Computed values

Calculations on Cu₃Ag₂ in P4/nmm with r2SCAN yield a ρ of 9.78 g/cm3, a ΔE vs. competing phases of 47 meV per atom, a cohesive energy per atom of 3.44 eV/atom and a N(EF) of 0.29 per eV per atom. With r²SCAN+U, we obtain for Ag₄Mn₃O₈ in R32 a formation energy of -1.22 eV/atom. Calculations on Na₃Y(CO₃)₃ in Ama2 with r²SCAN+rVV10 yield a self-trapped hole (STH) level above Ev of 2.76 eV and a self-trapping energy of the hole polaron of 1.13 eV. Calculations on NdRh₂P in Cmcm with r2SCAN yield a formation energy of -1.14 eV/atom. With r²SCAN+rVV10, we obtain for KAlO2 in Fd-3m a volume per atom of 15.8 Å³ per atom. As measured, KAlO2 (Pbca) has a volume of 14.35 Å³/atom (300 K, diffraction). Calculations on a (101)-oriented surface of Ti₂CrRh in P4/mmm with r2SCAN yield a WF of 3.80 eV. With r2SCAN, we obtain for Zr₄RhCd in P4/mmm a B0 of 114 GPa. Calculations on a (011)-oriented surface of HfWRe in Imma with r2SCAN yield a surface energy per unit area of 3.31 J m⁻².